Simulation summary

When Bi₂TaNbO₈ (P2) is calculated with optPBE-vdW, the E_f is -2.40 eV per atom.

When Mg₄ZnSe₂Te₃ (R3m) is calculated with r2SCAN, the E_f is -1.05 eV per atom.

We ran WC on ErPtBi (F4̄3m) (+2% (001) biaxial strain, out-of-plane dimension fixed) (remark: doubtful: the run may have ended in a false, metastable or unconverged electronic or spin state) and found that its DOS near E_F (about ±0.2 eV) is 6.154 states/eV per atom, its Fermi velocity averaged over the Fermi surface is 0.376 10⁵ m/s, its electron spin polarization in an energy window around E_F is -94.12 % and its largest local magnetic moment (spin contribution) is 2.556 μ_B.

We ran PBEsol on CuSbSe (Pmn2₁) and found that its lowest zone-center optical phonon frequency (negative if imaginary) is 56.87 cm^-1, its total EPC strength λ is 0.568 and its conduction-electron mean free path at 300 K is 5.875 nm.

We ran PBEsol on BN (F-43m) (-1.2% uniaxial strain along [001]) (remark: without LO-TO splitting) and found that its top zone-centre optical mode is 1066 cm^-1. Measurements on unstrained BN (zinc blende (cubic), F-43m) find a highest zone-centre phonon of 1056 cm⁻¹ (Raman scattering).

We ran GFN1-xTB (tight binding) on cubic BAs and found that its V/N is 13.1 Å³/atom. In the lab, BAs (F-43m) shows a volume of 13.63 Å³/atom (diffraction).

We ran mTASK on Mg₂CdHgS₂Se₂ (Pmm2) ((010) in-plane biaxial strain of +1.5%) and found that its calculated energy gap is 2.62 eV.

We ran r2SCAN on WVC2 (P31m) (on the lattice of WTiC2) and found that its phonon contribution to the basal-plane electrical resistivity at 300 K is 55.30 μΩ·cm, its ρ_c (phonon-limited, 300 K) is 110.9 μΩ·cm, its total EPC strength λ is 0.725 and its conduction-electron mean free path at 300 K is 2.667 nm.

We ran PBEsol on NaLiCuPS₄ (I4̄) ((001) in-plane biaxial strain of -1.6%) and found that its ε(0) is 8.5.

We ran r2SCAN+D3(BJ) on K₂HSeI (P2₁/m) (remark: doubtful: it includes the strain energy of another functional's geometry) and found that its E_f is -1.26 eV per atom.

We ran r2SCAN on InAl₃P₂As₂ (R3m) ((0001) in-plane biaxial strain of -1%) and found that its strain component in the direction normal to (0001) is 0.523 %.

When SnPbGe₃Si₃ (Pm) is calculated with LDA, the E_f is 0.14 eV per atom.

When In₂Sc₃P₂N₃ (C2/m) is calculated with PET-OMAD-S (machine-learned potential), the V/N is 15.4 Å³/atom.

We ran PBEsol on ZnO (R3m) (+3% [0001] uniaxial strain) (remark: without LO-TO splitting) and found that its top zone-centre optical mode is 537 cm^-1. In experiments on unstrained ZnO (P63mc), the highest zone-centre phonon is 551.7 cm⁻¹ (single crystal, 10 K, inelastic neutron scattering).

We ran r2SCAN on ZnSnSSe (P2/m) and found that its E_f is -0.45 eV per atom.

We ran PBEsol on Cd₂Ge₂AsP₃ (C2) (+1% [100] uniaxial strain) and found that its V/N is 22.9 Å³/atom.

When Na₂LiTlI₄ (Cmmm) ((010) in-plane biaxial strain of +0.5%) is calculated with r2SCAN, the first-shell Tl bond distance (max.) is 3.469 angstrom and the strain component in the direction normal to (010) is -0.292 %.

When SrGa₂O₄ (P2₁) is calculated with r2SCAN, the ε(0) is 9.5. Measurements on SrGa2O4 (phase not stated) find a static permittivity of 9.2 (ceramic, at microwave frequency, sintered at 1275 C).

When AlP (P4₂/mnm) is calculated with PET-OMat-S+D3(BJ) (machine-learned potential), the V/N is 21.2 Å³/atom.

When Sn₂Se₃S (Fmm2) is calculated with vdW-DF-C09, the lowest zone-center optical phonon frequency (negative if imaginary) is -52.78 cm^-1.

When Cs₂TiF₄Cl₂ (C2/m) (P = 2 GPa) is calculated with PBEsol, the V/N is 20.7 Å³/atom.

We ran r2SCAN on Y2N (R-3m) (on the lattice of In2N) and found that its DOS near E_F (about ±0.2 eV) is 0.810 states/eV per atom.

When In₂GaAsSb₂ (P4̄m2) is calculated with r2SCAN, the unit-cell edge length a is 4.428 angstrom, the c is 18.86 angstrom, the ρ_calc is 5.551 g cm⁻³ and the mean NN distance is 2.682 angstrom.

We ran PBEsol on CsK2InCl6 (R3) and found that its V/N is 33.8 Å³/atom.

We ran PET-OMat-S (machine-learned potential) on MgSbSeSI (C2/m) and found that its E_f is -0.75 eV per atom.

When NaRuF6 (R-3) (+1% biaxial strain in the (0001) plane, other dimensions held) is calculated with r2SCAN+rVV10, the calculated energy gap is 2.06 eV.

We ran revTPSS on Al₂Y (I4/mmm) and found that its DOS near E_F (about ±0.2 eV) is 0.691 states/eV per atom and its Fermi velocity averaged over the Fermi surface is 5.274 10⁵ m/s.

When CuMnAs (P4/nmm) is calculated with PBEsol+SOC (remark: not the ground state), the calculated energy gap is 0.00 eV.

We ran optPBE-vdW on TiTa2V3C3 (P3m1) and found that its DOS near E_F (about ±0.2 eV) is 0.634 states/eV per atom.

We ran PET-OMAD-S (machine-learned potential) on Cu₂ZnIn₂Se₃S₂ (Cm) and found that its V/N is 22.3 Å³/atom.

We ran PBEsol on Ti₄TaMo₃Al₂ (P4mm) and found that its DOS near E_F (about ±0.2 eV) is 0.796 states/eV per atom, its shear modulus (VRH average) is 51.44 GPa, its modulus of elasticity (Hill average) is 139.2 GPa, its stiffness matrix element C11 is 246.9 GPa, its stiffness matrix element C12 is 130.3 GPa and its stiffness matrix element C13 is 109.3 GPa.

When TaVC₂ (P4/mmm) is calculated with HSE06, the DOS near E_F (about ±0.4 eV) is 0.381 states/eV per atom, the maximum zone-centre phonon frequency ω_max of the modelled cell is 716.2 cm^-1 and the mixing energy relative to TaC and VC in the Fm3̄m structure is 76.47 meV per atom.